Calculated properties

When a neutral Ca vacancy in SrCaAuAl (Amm2) (24-atom cell, from the pure elements) is calculated with PBEsol, the formation enthalpy is 1.91 eV.
We ran AM05 on CaYNi4Si4 (Cmmm) and found that its DOS within ~0.4 eV of EF is 0.623 states/eV per atom.
We ran PBEsol on CsLiTeBr6 (P312) and found that its bulk modulus K is 11 GPa.
We ran LDA on Ta4CuGa (I422) and found that its DOS within ~0.4 eV of EF is 0.745 states/eV per atom.
When VSnO2 (R-3m) is calculated with LDA, the DOS within ~0.4 eV of EF is 0.730 states/eV per atom, the electron spin polarization in an energy window around EF is 81.90 % and the max. atomic spin moment ms is 1.956 μB.
We ran PBEsol on Sc replacing Ta (Sc_Ta) (6-fold site) in Ta3C2 (R-3m) (1 in 21) and found that its DOS within ~0.4 eV of EF is 0.301 states/eV per atom.
We ran rev-vdW-DF2 on a (110) slab of SrHN (I4mm) (10.6 Å film) and found that its E_vac − E_VBM is 2.58 eV.
When a freestanding sheet of ZrSe2 (P-6m2) (5 layers) is calculated with rev-vdW-DF2, the DOS within ~0.2 eV of EF is 0.328 states/eV per atom.
We ran r2SCAN+D3(BJ) on TaMo7 (R-3m) (remark: doubtful: it includes the strain energy of another functional's geometry) and found that its formation energy per atom is -0.07 eV per atom.
When a neutral O vacancy (site 3 of 8) in SrUSe2O8 (P-1) (24-atom cell, from the pure elements) is calculated with r2SCAN, the formation enthalpy is 2.71 eV.
When Ta3NbCr4B8 (Cm) is calculated with MACE-MPA-0 (machine-learned potential), the formation energy per atom is -0.60 eV per atom.
When YScZnIn (F-43m) is calculated with MS1 (remark: doubtful: it includes the strain energy of another functional's geometry), the formation energy per atom is -0.47 eV per atom.
We ran SevenNet-0 (machine-learned potential) on zinc-blende CuCl (F-43m) and found that its volume per atom is 19.8 Å³ per atom. When CuCl (F-43m) is measured, the volume is 19.90 Å³/atom (diffraction).
When a neutral La antisite on the Ag site (La_Ag) in BaLaAgS3 (C2/m) (36-atom cell) is calculated with MS1 (remark: doubtful: the moment doesn't fit the electron count, so bands are partly filled on this k-mesh), the M_tot per cell is 0.998 μB and the max. atomic spin moment ms is 0.214 μB.
When TiIr3 (P63/mmc) is calculated with LDA (remark: doubtful: it includes the strain energy of another functional's geometry), the formation energy per atom is -0.68 eV per atom.
We ran AM05 on PbBi2O6 (P-31m) and found that its formation energy per atom is -0.89 eV per atom.